DFT results

Ag2LiCl2Br (P3m1, no. 156), (11-20) surface plane, 5.8 Å film / DFT-PBEsol / electron affinity 4.30 eV
CuPt-ordered In2SbAs (R3m), (11-20) surface, 4.4 Å film / DFT (LDA) (remark: doubtful: it includes the strain energy of another functional's geometry) / surface energy 0.47 J/m²
HCdOCl (P63mc), S substituting for Cl, 1 in 8 / DFT-PBE / calculated widest gap near the Fermi level 1.586 eV / calculated gap between filled and empty levels 0.000 eV
SbSI (Pnma), neutral I-on-S antisite, 24-atom cell / PBE+D3(BJ) / calculated widest gap near the Fermi level 1.321 eV / calculated gap between filled and empty levels 0.000 eV [experimental value: undoped SbSI (Pnma): band gap = 1.9 eV (powder, room-temperature diffuse reflectance)]
GaCl2 (Pnna, no. 52), (001) surface plane, 9.5 Å film / HSE06@PBE / calculated band gap 4.86 eV
K2PdC2 (P-3m1, no. 164), (11-20) surface plane, 7.8 Å film / HSE06@PBE / calculated smallest direct gap 1.881 eV [experimental value: bulk K2PdC2 (P-3m1): smallest direct gap = 2.55 eV (powder, diffuse reflectance)]
Sc2InY2N5 (Immm, no. 71) / revTPSS / calculated smallest direct gap 0.655 eV
MgP2TiS6 (C2, no. 5), two-dimensional crystal, 2 layers / PBE+D3(BJ) (remark: not the ground state) / density of states at the Fermi level 0.334 states/eV per atom / spin polarisation near the Fermi level 47.58 % / largest spin moment on one atom 1.104 μB